r²SCAN, harmonic predicts that zinc titanium oxide (Zn2Ti3O8) (P-4, tetragonal) has a lowest optical phonon at Γ (negative if imaginary) by r2SCAN of 89 cm⁻¹, a highest phonon at Γ without the LO shift by r2SCAN of 899 cm⁻¹, a lowest phonon among the waves that double the cell (negative if imaginary) by r2SCAN of 34 cm⁻¹, a most imaginary phonon (negative, or 0 if there is none) by r2SCAN of 0 cm⁻¹, a top of the phonon spectrum by r2SCAN of 931 cm⁻¹ and a mean phonon frequency by r2SCAN of 379 cm⁻¹.

r²SCAN, harmonic gives calcium platinum hydride (CaPtH6) (F-43m, cubic) a lowest optical phonon at Γ (negative if imaginary) by r2SCAN of 166 cm⁻¹, a highest phonon at Γ without the LO shift by r2SCAN of 2168 cm⁻¹, a lowest phonon among the waves that double the cell (negative if imaginary) by r2SCAN of 43 cm⁻¹, a most imaginary phonon (negative, or 0 if there is none) by r2SCAN of 0 cm⁻¹, a top of the phonon spectrum by r2SCAN of 2169 cm⁻¹ and a mean phonon frequency by r2SCAN of 910 cm⁻¹.

r²SCAN, harmonic predicts that lithium beryllium nitride (LiBe4N3) (P2_1, monoclinic) has a lowest optical phonon at Γ (negative if imaginary) by r2SCAN of 163 cm⁻¹, a highest phonon at Γ without the LO shift by r2SCAN of 1043 cm⁻¹, a lowest phonon among the waves that double the cell (negative if imaginary) by r2SCAN of 88 cm⁻¹, a most imaginary phonon (negative, or 0 if there is none) by r2SCAN of 0 cm⁻¹, a top of the phonon spectrum by r2SCAN of 1136 cm⁻¹ and a mean phonon frequency by r2SCAN of 596 cm⁻¹.

r²SCAN, harmonic gives sodium niobium nitride (NaNbN2) (R-3m, rhombohedral) a lowest optical phonon at Γ (negative if imaginary) by r2SCAN of -140 cm⁻¹, a highest phonon at Γ without the LO shift by r2SCAN of 661 cm⁻¹, a lowest phonon among the waves that double the cell (negative if imaginary) by r2SCAN of -155 cm⁻¹, a most imaginary phonon (negative, or 0 if there is none) by r2SCAN of -155 cm⁻¹ and a top of the phonon spectrum by r2SCAN of 691 cm⁻¹.

r²SCAN, harmonic gives magnesium aluminum oxide (MgAl2O4) (I-42m, tetragonal) a lowest optical phonon at Γ (negative if imaginary) by r2SCAN of 281 cm⁻¹, a highest phonon at Γ without the LO shift by r2SCAN of 721 cm⁻¹, a lowest phonon among the waves that double the cell (negative if imaginary) by r2SCAN of 110 cm⁻¹, a most imaginary phonon (negative, or 0 if there is none) by r2SCAN of 0 cm⁻¹, a top of the phonon spectrum by r2SCAN of 895 cm⁻¹ and a mean phonon frequency by r2SCAN of 474 cm⁻¹. Experiment gives MgAl2O4 (cubic spinel, Fd-3m) a highest zone-centre phonon of 782 cm⁻¹ (single crystal, Raman spectroscopy).

r²SCAN, harmonic predicts that barium oxide (BaO) (P-43m, cubic) has a lowest optical phonon at Γ (negative if imaginary) by r2SCAN of 72 cm⁻¹, a highest phonon at Γ without the LO shift by r2SCAN of 452 cm⁻¹, a lowest phonon among the waves that double the cell (negative if imaginary) by r2SCAN of -20 cm⁻¹, a most imaginary phonon (negative, or 0 if there is none) by r2SCAN of -20 cm⁻¹ and a top of the phonon spectrum by r2SCAN of 476 cm⁻¹. In experiments on BaO (Fm-3m), the highest zone-centre phonon is 146 cm⁻¹ (infrared TO mode).

r²SCAN, harmonic gives zircon-type VDyO4 a lowest optical phonon at Γ (negative if imaginary) by r2SCAN of 92 cm⁻¹, a highest phonon at Γ without the LO shift by r2SCAN of 918 cm⁻¹, a lowest phonon among the waves that double the cell (negative if imaginary) by r2SCAN of 51 cm⁻¹, a most imaginary phonon (negative, or 0 if there is none) by r2SCAN of 0 cm⁻¹, a top of the phonon spectrum by r2SCAN of 974 cm⁻¹ and a mean phonon frequency by r2SCAN of 386 cm⁻¹. Measurements on VDyO4 (I41/amd) find a highest zone-centre phonon of 889 cm⁻¹ (Raman).

r²SCAN, harmonic gives scandium gold silicide (ScAuSi) (F-43m, cubic) a lowest optical phonon at Γ (negative if imaginary) by r2SCAN of 216 cm⁻¹, a highest phonon at Γ without the LO shift by r2SCAN of 267 cm⁻¹, a lowest phonon among the waves that double the cell (negative if imaginary) by r2SCAN of 68 cm⁻¹, a most imaginary phonon (negative, or 0 if there is none) by r2SCAN of 0 cm⁻¹, a top of the phonon spectrum by r2SCAN of 319 cm⁻¹ and a mean phonon frequency by r2SCAN of 200 cm⁻¹.

r²SCAN+rVV10, harmonic gives beryllium molybdenum oxide (BeMoO4) (P-1, triclinic) a lowest optical phonon at Γ (negative if imaginary) by r2SCAN of 71 cm⁻¹, a highest phonon at Γ without the LO shift by r2SCAN of 986 cm⁻¹, a lowest phonon among the waves that double the cell (negative if imaginary) by r2SCAN of 37 cm⁻¹, a most imaginary phonon (negative, or 0 if there is none) by r2SCAN of 0 cm⁻¹, a top of the phonon spectrum by r2SCAN of 1050 cm⁻¹ and a mean phonon frequency by r2SCAN of 477 cm⁻¹.

r²SCAN, harmonic predicts that strontium tantalum hydride (SrTa2H6) (Fd-3m, cubic) has a lowest optical phonon at Γ (negative if imaginary) by r2SCAN of -187 cm⁻¹, a highest phonon at Γ without the LO shift by r2SCAN of 1830 cm⁻¹, a lowest phonon among the waves that double the cell (negative if imaginary) by r2SCAN of -357 cm⁻¹, a most imaginary phonon (negative, or 0 if there is none) by r2SCAN of -357 cm⁻¹ and a top of the phonon spectrum by r2SCAN of 1830 cm⁻¹.

r²SCAN, harmonic gives scandium tungsten rhenium carbide (ScW2Re2C4) (P-3m1, trigonal) a lowest optical phonon at Γ (negative if imaginary) by r2SCAN of 85 cm⁻¹, a highest phonon at Γ without the LO shift by r2SCAN of 796 cm⁻¹, a lowest phonon among the waves that double the cell (negative if imaginary) by r2SCAN of 43 cm⁻¹, a most imaginary phonon (negative, or 0 if there is none) by r2SCAN of 0 cm⁻¹, a top of the phonon spectrum by r2SCAN of 796 cm⁻¹ and a mean phonon frequency by r2SCAN of 398 cm⁻¹.

r²SCAN, harmonic predicts that Be3SiS5 (P6_3mc, hexagonal) has a lowest optical phonon at Γ (negative if imaginary) by r2SCAN of -27 cm⁻¹, a highest phonon at Γ without the LO shift by r2SCAN of 699 cm⁻¹, a lowest phonon among the waves that double the cell (negative if imaginary) by r2SCAN of -19 cm⁻¹, a most imaginary phonon (negative, or 0 if there is none) by r2SCAN of -27 cm⁻¹ and a top of the phonon spectrum by r2SCAN of 704 cm⁻¹.

r²SCAN, harmonic gives magnesium rhenium nitride (MgReN3) (Cmme, orthorhombic) a lowest optical phonon at Γ (negative if imaginary) by r2SCAN of -42 cm⁻¹, a highest phonon at Γ without the LO shift by r2SCAN of 1206 cm⁻¹, a lowest phonon among the waves that double the cell (negative if imaginary) by r2SCAN of -32 cm⁻¹, a most imaginary phonon (negative, or 0 if there is none) by r2SCAN of -42 cm⁻¹ and a top of the phonon spectrum by r2SCAN of 1219 cm⁻¹.

r²SCAN, harmonic predicts that gallium oxide (Ga2O3) (Im-3m, cubic) has a lowest optical phonon at Γ (negative if imaginary) by r2SCAN of 26 cm⁻¹, a highest phonon at Γ without the LO shift by r2SCAN of 633 cm⁻¹, a lowest phonon among the waves that double the cell (negative if imaginary) by r2SCAN of 65 cm⁻¹, a most imaginary phonon (negative, or 0 if there is none) by r2SCAN of 0 cm⁻¹, a top of the phonon spectrum by r2SCAN of 653 cm⁻¹ and a mean phonon frequency by r2SCAN of 367 cm⁻¹. In the lab, Ga2O3 (monoclinic beta, C2/m) shows a highest zone-centre phonon of 766.7 cm⁻¹ (single crystal, 300 K, Raman scattering).

r²SCAN, harmonic gives Ti6MnGe (F4132) a lowest optical phonon at Γ (negative if imaginary) by r2SCAN of 115 cm⁻¹, a highest phonon at Γ without the LO shift by r2SCAN of 277 cm⁻¹, a lowest phonon among the waves that double the cell (negative if imaginary) by r2SCAN of 76 cm⁻¹, a most imaginary phonon (negative, or 0 if there is none) by r2SCAN of 0 cm⁻¹, a top of the phonon spectrum by r2SCAN of 280 cm⁻¹ and a mean phonon frequency by r2SCAN of 178 cm⁻¹.

r²SCAN+rVV10, harmonic gives sodium silver palladium telluride (Na3AgPd2Te4) (Pmn2_1, orthorhombic) a lowest optical phonon at Γ (negative if imaginary) by r2SCAN of 21 cm⁻¹, a highest phonon at Γ without the LO shift by r2SCAN of 203 cm⁻¹, a lowest phonon among the waves that double the cell (negative if imaginary) by r2SCAN of 13 cm⁻¹, a most imaginary phonon (negative, or 0 if there is none) by r2SCAN of 0 cm⁻¹, a top of the phonon spectrum by r2SCAN of 208 cm⁻¹ and a mean phonon frequency by r2SCAN of 114 cm⁻¹.

r²SCAN, harmonic gives Cs9C2N2I7 (C2/m, monoclinic) a lowest optical phonon at Γ (negative if imaginary) by r2SCAN of 17 cm⁻¹, a highest phonon at Γ without the LO shift by r2SCAN of 2122 cm⁻¹, a lowest phonon among the waves that double the cell (negative if imaginary) by r2SCAN of -15 cm⁻¹, a most imaginary phonon (negative, or 0 if there is none) by r2SCAN of -15 cm⁻¹ and a top of the phonon spectrum by r2SCAN of 2122 cm⁻¹.

r²SCAN, harmonic gives aluminum fluoride (AlF3) (P6_322, hexagonal) a lowest optical phonon at Γ (negative if imaginary) by r2SCAN of 210 cm⁻¹, a highest phonon at Γ without the LO shift by r2SCAN of 643 cm⁻¹, a lowest phonon among the waves that double the cell (negative if imaginary) by r2SCAN of 115 cm⁻¹, a most imaginary phonon (negative, or 0 if there is none) by r2SCAN of 0 cm⁻¹, a top of the phonon spectrum by r2SCAN of 786 cm⁻¹ and a mean phonon frequency by r2SCAN of 395 cm⁻¹.

r²SCAN+rVV10, harmonic predicts that cesium rubidium protactinium telluride (CsRbPa2Te6) (Fm-3m, cubic) has a lowest optical phonon at Γ (negative if imaginary) by r2SCAN of -20 cm⁻¹, a highest phonon at Γ without the LO shift by r2SCAN of 189 cm⁻¹, a lowest phonon among the waves that double the cell (negative if imaginary) by r2SCAN of -17 cm⁻¹, a most imaginary phonon (negative, or 0 if there is none) by r2SCAN of -20 cm⁻¹ and a top of the phonon spectrum by r2SCAN of 201 cm⁻¹.

r²SCAN, harmonic predicts that ZrO2 (C2/m) has a lowest optical phonon at Γ (negative if imaginary) by r2SCAN of 87 cm⁻¹, a highest phonon at Γ without the LO shift by r2SCAN of 860 cm⁻¹, a lowest phonon among the waves that double the cell (negative if imaginary) by r2SCAN of 32 cm⁻¹, a most imaginary phonon (negative, or 0 if there is none) by r2SCAN of 0 cm⁻¹, a top of the phonon spectrum by r2SCAN of 937 cm⁻¹ and a mean phonon frequency by r2SCAN of 359 cm⁻¹. In experiments on ZrO2 (monoclinic, P21/c), the highest zone-centre phonon is 757 cm⁻¹ (highest Raman-active mode, Raman spectroscopy).

r²SCAN, harmonic predicts that B2 FeTi has a lowest optical phonon at Γ (negative if imaginary) by r2SCAN of 259 cm⁻¹, a highest phonon at Γ without the LO shift by r2SCAN of 259 cm⁻¹, a lowest phonon among the waves that double the cell (negative if imaginary) by r2SCAN of 167 cm⁻¹, a most imaginary phonon (negative, or 0 if there is none) by r2SCAN of 0 cm⁻¹, a top of the phonon spectrum by r2SCAN of 401 cm⁻¹ and a mean phonon frequency by r2SCAN of 249 cm⁻¹.

r²SCAN, harmonic predicts that Ca2Sb2O7 (Fd-3m, cubic) has a lowest optical phonon at Γ (negative if imaginary) by r2SCAN of 140 cm⁻¹, a highest phonon at Γ without the LO shift by r2SCAN of 811 cm⁻¹, a lowest phonon among the waves that double the cell (negative if imaginary) by r2SCAN of 93 cm⁻¹, a most imaginary phonon (negative, or 0 if there is none) by r2SCAN of 0 cm⁻¹, a top of the phonon spectrum by r2SCAN of 830 cm⁻¹ and a mean phonon frequency by r2SCAN of 373 cm⁻¹.

r²SCAN+rVV10, harmonic gives SeO2 (Cccm, orthorhombic) a lowest optical phonon at Γ (negative if imaginary) by r2SCAN of 17 cm⁻¹, a highest phonon at Γ without the LO shift by r2SCAN of 960 cm⁻¹, a lowest phonon among the waves that double the cell (negative if imaginary) by r2SCAN of 4 cm⁻¹ and a top of the phonon spectrum by r2SCAN of 961 cm⁻¹.

r²SCAN, harmonic predicts that La3Sn intermetallic (Pm-3m, cubic) has a lowest optical phonon at Γ (negative if imaginary) by r2SCAN of 73 cm⁻¹, a highest phonon at Γ without the LO shift by r2SCAN of 100 cm⁻¹, a lowest phonon among the waves that double the cell (negative if imaginary) by r2SCAN of 23 cm⁻¹, a most imaginary phonon (negative, or 0 if there is none) by r2SCAN of 0 cm⁻¹, a top of the phonon spectrum by r2SCAN of 117 cm⁻¹ and a mean phonon frequency by r2SCAN of 72 cm⁻¹.